DFT results

Crystal; Space group; Case; Theory; Calculated band-gap energy [eV]; observed
ordered WSnTe2.5Se1.5; #6; -; M06-SX; 0.00; -
BiIn2LaTeS3; #6; -; B3PW91; 1.30; -
AgSbF6; R-3; -; HSE06; 4.12; -
MgNaBN2; #119; under uniaxial strain of -2.25% in the [001] direction, other dimensions fixed; ωB97X; 7.36; -
β-NaFeO2-type zinc germanium nitride; -; +2% strain applied along the [100] axis; r2SCAN; 2.24; unstrained ZnGeN2 (beta-NaFeO2-type orthorhombic, Pna21): band gap 3.4 eV (powder, UV-vis diffuse reflectance)
Ti3HfCN; #38; -; HISS; 0.00; -
Si7C; Pmm2; -0.8% uniaxial strain along [100]; HSE06; 0.00; -
Ti2HfSiC4; #156; -; HSE06; 1.33; -